{"compound": "trigonal LaO₆PtSb", "space_group": "P312", "system": "(101̄0) plane strained biaxially by -2.4%", "method": "r2SCAN", "volume [Å³/atom]": 14}
{"compound": "CsCl-type RuTi", "system": "+1.5% axial strain in the [111] direction", "method": "PBEsol", "volume [Å³/atom]": 14, "measured": "unstrained RuTi (Pm-3m): volume = 14.47 Å³/atom (diffraction)"}
{"compound": "rhombohedral La₂ScTe", "space_group": "R3̄m", "method": "PBEsol", "volume [Å³/atom]": 32}
{"compound": "rhombohedral Ag₂Cl₆Ir", "space_group": "R3̄", "method": "BEEF-vdW", "volume [Å³/atom]": 25}
{"compound": "triclinic C₇H₇IN₂S", "space_group": "P1̄", "system": "at 2 GPa", "method": "rVV10", "volume [Å³/atom]": 11}
{"compound": "AlIn2Sb3", "space_group": "Imm2", "method": "PBEsol", "volume [Å³/atom]": 26}
{"compound": "monoclinic FeLa₂MgO₆", "space_group": "C2/m", "system": "at 2 GPa", "method": "PET-OMat-S (machine-learned potential)", "volume [Å³/atom]": 12}
{"compound": "orthorhombic MgNb₂S₄", "space_group": "Imm2", "system": "at 4 GPa", "method": "LDA", "volume [Å³/atom]": 17}